Within r²SCAN+D3(BJ), Nb2O2IBr3 (P1) (+1% uniaxial strain along [010]) is found to have a unit-cell parameter a of 3.881 Å, a unit-cell parameter b of 7.245 Å, a c lattice constant of 7.351 Å, a theoretical density of 5.026 g/cm^3, a mean NN distance of 2.255 Å and a shortest O–X distance (X in the first shell) of 1.821 Å. Within r2SCAN, MgGa2SnN4 (I-42m) is found to have a unit-cell parameter a of 4.643 Å, a c lattice constant of 9.333 Å, a theoretical density of 5.589 g/cm^3 and a mean NN distance of 1.992 Å. HfNi2Cu (I4/mmm) was studied in r2SCAN, where its unit-cell parameter a equals 3.782 Å, its c lattice constant equals 7.288 Å, its theoretical density equals 11.45 g/cm^3 and its mean NN distance equals 2.626 Å. Si5C3 (I-42m) (-1.5% uniaxial deformation along [001]) was studied in r2SCAN, where its unit-cell parameter a equals 4.664 Å, its c lattice constant equals 9.070 Å, its theoretical density equals 2.970 g/cm^3, its mean NN distance equals 1.958 Å, its shortest C–X distance (X in the first shell) equals 1.906 Å and its longest center-to-vertex distance in the C coordination polyhedron equals 1.958 Å. Within PBEsol, TiMoGe (Pmmn) is found to have a unit-cell parameter a of 3.272 Å, a unit-cell parameter b of 4.085 Å, a c lattice constant of 6.980 Å, a theoretical density of 7.705 g/cm^3 and a mean NN distance of 2.592 Å. Within r2SCAN, CuGe2As3 (Imm2) is found to have a unit-cell parameter a of 3.970 Å, a unit-cell parameter b of 11.83 Å, a c lattice constant of 5.621 Å, a theoretical density of 5.453 g/cm^3 and a mean NN distance of 2.376 Å. Within r2SCAN, HfTiNbN3 (I4mm) is found to have a unit-cell parameter a of 3.113 Å, a c lattice constant of 13.30 Å, a theoretical density of 9.305 g/cm^3, a mean NN distance of 2.136 Å and an average distance between Hf and its 6 nearest neighbours of 2.196 Å. CuGaCl4 (I-4) was studied in r2SCAN, where its unit-cell parameter a equals 5.460 Å, its c lattice constant equals 10.14 Å, its theoretical density equals 3.022 g/cm^3, its mean NN distance equals 2.217 Å, its shortest Ga–X distance (X in the first shell) equals 2.197 Å and its longest center-to-vertex distance in the Ga coordination polyhedron equals 2.197 Å. Within PBEsol, Hf2N (Pnnm) is found to have a unit-cell parameter a of 5.164 Å, a unit-cell parameter b of 5.439 Å, a c lattice constant of 3.212 Å, a theoretical density of 13.66 g/cm^3 and a mean NN distance of 2.221 Å. Within r2SCAN, monoclinic zirconium molybdate (C2/c) (-1.6% uniaxial deformation along [010]) is found to have a unit-cell parameter a of 11.57 Å, a unit-cell parameter b of 7.793 Å, a c lattice constant of 7.483 Å, a theoretical density of 4.785 g/cm^3, a mean NN distance of 1.827 Å and a shortest Mo–X distance (X in the first shell) of 1.683 Å. In the lab, ZrMo2O8 (C2/c) shows a = 11.424, b = 7.93, c = 7.461 Å (single crystal, 293 K, single-crystal X-ray diffraction, on the paper's own axes). In the lab, unstrained ZrMo2O8 (monoclinic, C2/c) shows a density of 4.771 g/cm³ (powder, X-ray density, X-ray diffraction). Within r2SCAN, α-PbBiVO5 (-1.5% uniaxial deformation along [001]) (remark: doubtful: two programs disagree under PBEsol) is found to have a unit-cell parameter a of 5.961 Å. In experiments on PbBiVO5 (P-1), a = 5.609, b = 7.111, c = 7.298 Å (298 K, X-ray and neutron diffraction, on the paper's own axes). Y2ZrP3 (I4/mmm) was studied in r2SCAN, where its unit-cell parameter a equals 3.920 Å, its c lattice constant equals 16.57 Å, its theoretical density equals 4.722 g/cm^3, its mean NN distance equals 2.718 Å, its shortest Zr–X distance (X in the first shell) equals 2.677 Å and its longest center-to-vertex distance in the Zr coordination polyhedron equals 2.772 Å.